Calculated properties

## B1 plutonium telluride
r²SCAN+rVV10 results
calculated band gap: 0.00 eV

## tetragonal PdBF₅ in P4/n
r²SCAN results
calculated band gap: 1.53 eV

## cubic CuPt₇ in Fm3̄m
r²SCAN results
calculated band gap: 0.00 eV

## hexagonal Ti₅P₃ in P6₃/mcm
r²SCAN results
calculated band gap: 0.00 eV

## tetragonal Y₄Na₅Si₄O₁₆F in I4̄
r²SCAN results
calculated band gap: 5.69 eV

## orthorhombic ZrCa₂S₄ in Pbam
r²SCAN results
calculated band gap: 1.60 eV

## hexagonal FeCaOS in P6₃mc
r²SCAN results
calculated band gap: 0.67 eV
lab value: band gap 1.43 eV (polar hexagonal layered, CaZnOS type, powder, diffuse reflectance UV-visible spectroscopy)

## Sr2VO4Cl in Pbcm
r²SCAN results
calculated band gap: 4.18 eV

## cubic Ag₃SO₄F in P4̄3m
r²SCAN results
calculated band gap: 1.22 eV

## monoclinic MnBr₂·2H₂O in C2/m
r²SCAN+U+rVV10 results
calculated band gap: 4.13 eV

## Bi-2234 (Cu₄Bi₂Ca₃Sr₂O₁₂)
r²SCAN+rVV10 results
calculated band gap: 0.00 eV

## melilite-type MnEu₂Si₂O₇
r²SCAN+U results
calculated band gap: 0.11 eV

## SiO2 in Cc
r²SCAN results
calculated band gap: 6.35 eV
lab value: SiO2 (phase not stated): band gap 8.8 eV

## tetragonal Fe₄CaRbAs₄ in P4/mmm
r²SCAN results
calculated band gap: 0.00 eV
lab value: band gap 0 eV (a metal, no gap)

## rhombohedral Sn₃PO₄F₃ in R3
r²SCAN results
calculated band gap: 4.28 eV
lab value: optical gap 4.31 eV (at room temperature, by diffuse reflectance, on a powder)

## K2UGeO6 in P42/m
r²SCAN results
calculated band gap: 2.55 eV

## cubic ordered Mg₀.₇₅Hg₀.₂₅S in P4̄3m
r²SCAN results
calculated band gap: 2.40 eV

## triclinic zinc hydroxide phosphate in P1̄
r²SCAN results
calculated band gap: 4.01 eV

## α-Hg₃S₂Cl₂
r²SCAN+rVV10 results
calculated band gap: 2.43 eV
lab value: band gap 2.56 eV (indirect)

## kermesite (antimony oxysulfide)
r²SCAN+rVV10 results
calculated band gap: 1.50 eV

## Ba5Ta2O10 in Cmc21
r²SCAN results
calculated band gap: 3.44 eV

## rhombohedral Ba₇NbB₆O₁₈ in R3̄
r²SCAN results
calculated band gap: 0.87 eV

## monoclinic SrGeBr₄ in C2
r²SCAN+rVV10 results
calculated band gap: 3.25 eV

## tetragonal rubidium monouranate in I4/mmm
r²SCAN results
calculated band gap: 2.16 eV

## beta-titanium(III) bromide in P6₃/mcm
r²SCAN+U+rVV10 results
calculated band gap: 1.54 eV

## Cu2In2Se3S in C2
r²SCAN results
calculated band gap: 0.15 eV
lab value: CuInSe1.5S0.5 (alloy, I-42d): band gap 1.1 eV (film, 295 K, optical transmission)

## Cs2LiScCl6 in R-3m
r²SCAN+rVV10 results
calculated band gap: 4.27 eV

## rhombohedral yttrium orthoscandate in R3̄
r²SCAN results
calculated band gap: 5.01 eV
lab value: YScO3 (phase not stated): band gap 5.8 eV (film, co-sputtered on Ge)

## monoclinic AuAgO₂ in P2₁/c
r²SCAN results
calculated band gap: 0.80 eV

## cubic In₂Pd₂O₇ in Fd3̄m
r²SCAN results
calculated band gap: 2.12 eV

## InNbO3 in R-3
r²SCAN results
calculated band gap: 1.09 eV

## Li4TeO5 in P-1
r²SCAN results
calculated band gap: 3.75 eV